Computed values

| Crystal | Space group | Case | Functional | Remark | Computed bandgap energy [eV] | observed |
|---|---|---|---|---|---|---|
| CsP5 | Pmc21 | - | r²SCAN+rVV10 | - | 1.62 | - |
| La$_3$InTe$_6$ | Cmc2$_1$ | - | HSE06 | - | 1.54 | - |
| Nd$_3$FeO$_6$ | Cmc2$_1$ | - | HSE06 | 4f levels left out | 4.29 | - |
| CaB2C2 | I4/mcm | - | HSE06 | - | 1.01 | - |
| Cs12Pb11AlBr24Cl12 | Cm | - | HSEsol | - | 1.59 | - |
| GaAl3O6 | P-1 | start: r²SCAN | GW (G₀W₀@r²SCAN) | - | 7.05 | GaAl3O6 (alloy, R-3c): band gap 7.88 eV (film, XPS energy-loss onset) |
| β-Si3N4 | P63/m | - | HSE06 | - | 5.77 | Si3N4 (amorphous): band gap 5.0 eV (stoichiometric) |
| Mg$_2$Si$_2$AsP$_3$ | C2 | - | HSE06 | - | 1.92 | - |
| MgZnO$_2$ | P3m1 | - | HSE06 | - | 3.56 | Mg0.5Zn0.5O (alloy): band gap 4.5 eV (film, metastable solid solution) |
| Ruddlesden–Popper Ba$_3$Zr$_2$O$_7$ | - | - | HSE06 | - | 4.70 | - |
| MgZn$_2$Te$_3$ | Cc | - | HSE06+D3 | - | 2.74 | - |
| Ag8TiS6 | Pna21 | - | DD-RSH-CAM with r²SCAN's spin-orbit coupling | - | 1.60 | - |
| Cs$_8$Mg$_3$Hg(SeO$_4$)$_8$·24H$_2$O | P-1 | - | HSE06 | - | 5.52 | - |
| CsHf$_2$(AsO$_4$)$_3$ | R-3c | - | evGW0 | - | 7.94 | - |
| Ca$_{16}$LuBi$_{31}$O$_{64}$ | Cm | - | HSE06 | - | 2.89 | - |
| Zn$_2$V$_4$O$_9$ | C2/c | - | r²SCAN+U | - | 1.16 | - |
| KBS2 | R-3c | - | HSE06 | - | 3.76 | - |
| K$_2$Mg$_3$SiP$_4$ | C222 | - | HSE06 | - | 1.96 | - |
| SrTa2O6 | Pnma | - | DD-r²SCANH with spin-orbit coupling | - | 5.70 | band gap 4.4 eV (orthorhombic) |
| MnIn15Sb8P8 | C2 | - | HSE06 | - | 0.00 | - |
| CdGaSbTe | Pmn2$_1$ | - | DD-RSH-CAM with spin-orbit coupling | - | 1.04 | - |
| Mo$_3$S$_3$I | R-3 | - | HSE06 | - | 0.00 | band gap 0 eV (a metal, no gap) |
| monoclinic TbO(OH) | - | - | rev-vdW-DF2 | 4f levels left out | 3.94 | - |
| Sr15Cu8CdO24 | C2 | - | HSE06 | - | 3.10 | - |
| ScAlO$_3$ perovskite | Pnma | - | HSE06 | - | 6.57 | - |
| CuF | Fm-3m | no spin | PBE0 | - | 0.94 | - |
| BaNd$_2$CoO$_5$ | Immm | - | HSE06 | 4f levels left out | 2.98 | - |
| Mg$_2$HfIr$_5$B$_2$ | P4/mbm | - | PBEsol | - | 0.00 | - |
| K7Ca8PbBi8Cl48 | P-1 | - | HSEsol | - | 1.15 | - |
| Sc2TlP | P63/mmc | - | HSE06 | - | 0.00 | - |
| PrTh | R-3m | - | r2SCAN | 4f levels left out | 0.00 | - |
| Sr$_2$Ga$_2$O$_5$ | Pbca | - | DD-RSH-CAM with spin-orbit coupling | - | 6.60 | - |